compound & space group & functional & result & experiment \\
\hline
Ga$_{2}$Sn$_{2}$Se$_{5}$ & Pna2$_{1}$, #33 & HSE06 & calculated least direct gap 2.13 eV & - \\
Ca3Al2O6 & R-3c & HSE06 & calculated least direct gap 5.14 eV & - \\
Zn2Sn2SbP3 & C2 & HSE06 & calculated least direct gap 1.02 eV & - \\
AgCoF6 & P-1 & HSE06 & calculated least direct gap 1.92 eV & - \\
delafossite copper(I) ferrite & - & r²SCANh & calculated least direct gap 1.70 eV; density 5.56 g/cm³; energy above competing phases 16 meV/atom & density 5.41 g/cm³ (delafossite) \\
wurtzite MgSe & P63mc & r2SCAN & calculated least direct gap 3.35 eV & MgSe (zincblende, F-43m): band gap 4.0 eV \\
ordered CuGaTe$_{1.5}$S$_{0.5}$ & C2, #5 & HSE06 & calculated least direct gap 1.42 eV; calculated band gap with spin-orbit coupling 1.26 eV & - \\
ZnIn$_{2}$SnO$_{6}$ & R3, #146 & HSE06 & calculated least direct gap 3.07 eV; density 7.03 g/cm³; energy above competing phases 45 meV/atom & - \\
lithium metagermanate & Cmc2$_{1}$, #36 & HSE06 & calculated least direct gap 5.72 eV; calculated band gap with spin-orbit coupling 5.67 eV & optical gap 6.0 eV \\
LiInTe2 & I-42d & HSE06+D3 & calculated least direct gap 2.47 eV; calculated band gap with spin-orbit coupling 2.16 eV; density 5.08 g/cm³; energy above competing phases -23 meV/atom & band gap 1.5 eV (tetragonal, direct), band gap 1.46 eV (chalcopyrite), density 4.87 g/cm³ (tetragonal) \\
BaLu$_{2}$O$_{4}$ & Cmcm, #63 & r2SCAN & calculated least direct gap 3.25 eV & - \\
MgBe$_{2}$Se$_{3}$ & Cc, #9 & r2SCAN & calculated least direct gap 3.45 eV & - \\
RbTiTaO$_{5}$ & Pnma, #62 & HSE06 & calculated least direct gap 4.93 eV; density 5.55 g/cm³; energy above competing phases -15 meV/atom & - \\
orthorhombic dibarium silicate & Pnma, #62 & r²SCANh & calculated least direct gap 6.25 eV; density 5.47 g/cm³; energy above competing phases -77 meV/atom & density 5.4 g/cm³ \\
LiGaMo$_{2}$O$_{8}$ & P$\bar{1}$, #2 & HSE06 & calculated least direct gap 5.08 eV; calculated band gap with spin-orbit coupling 5.03 eV & - \\
Zr$_{2}$N$_{2}$S & P6$_{3}$/mmc, #194 & r²SCANh & calculated least direct gap 2.59 eV; calculated band gap with spin-orbit coupling 1.45 eV; density 5.55 g/cm³; energy above competing phases -183 meV/atom & Zr2N2S (P63/mmc): optical gap 2.9 eV (film, nanostructure, 99 nm, ellipsometry) \\
cubic boron monoarsenide & - & HSE06 & calculated least direct gap 4.12 eV; calculated band gap with spin-orbit coupling 1.75 eV; density 5.24 g/cm³; energy above competing phases 14 meV/atom & smallest direct gap 4.12 eV (298 K, ellipsometry), band gap 1.82 eV (zincblende), density 5.22 g/cm³ \\
Na$_{2}$MgSnS$_{4}$ & P2/m, #10 & HSE06 & calculated least direct gap 1.87 eV & - \\
Ba$_{2}$TeF$_{2}$ & P$\bar{3}$m1, #164 & HSE06 & calculated least direct gap 3.08 eV & - \\
zinc-blende ZnS & F-43m & HSE06 & calculated least direct gap 3.38 eV & band gap 3.6 eV (β, 0 K) \\
ZnIn$_{2}$SnP$_{4}$ & I$\bar{4}$, #82 & r²SCAN+rVV10 & calculated least direct gap 1.11 eV & - \\
layered lithium trititanate & - & HSE06 & calculated least direct gap 4.89 eV; density 3.44 g/cm³; energy above competing phases 16 meV/atom & - \\
gallium(II) oxide & Imm2, #44 & HSE06 & calculated least direct gap 2.95 eV & - \\
CuTaO$_{3}$ & C2/m, #12 & r²SCANh & calculated least direct gap 2.64 eV; calculated band gap with spin-orbit coupling 2.56 eV; density 7.08 g/cm³; energy above competing phases 39 meV/atom & CuTaO3 (R-3c): band gap 2.23 eV (powder, diffuse reflectance) \\
cupric molybdate-III & - & HSE06 & calculated least direct gap 3.37 eV; calculated band gap with spin-orbit coupling 3.33 eV & - \\
Cd2ZnS3 & Imm2 & HSE06 & calculated least direct gap 2.40 eV; calculated band gap with spin-orbit coupling 2.39 eV & - \\
calcium monoaluminate & P2$_{1}$/c, #14 & HSE06 & calculated least direct gap 6.30 eV & - \\
orthorhombic silicon(IV) selenide & - & HSE06 & calculated least direct gap 2.86 eV & - \\
magnesium orthovanadate & Cmce, #64 & HSE06 & calculated least direct gap 4.97 eV & optical gap 3.85 eV (fundamental absorption boundary, optical absorption) \\
chalcopyrite copper gallium ditelluride & - & HSE06 & calculated least direct gap 1.33 eV; density 5.83 g/cm³; energy above competing phases -73 meV/atom & band gap 1.23 eV (chalcopyrite), density 5.99 g/cm³ (chalcopyrite) \\
Re$_2$Se$_3$S & P$\bar{1}$, #2 & HSE06 & calculated least direct gap 1.67 eV & - \\
CuGaGeTe4 & I-4 & HSE06 & calculated least direct gap 1.26 eV & - \\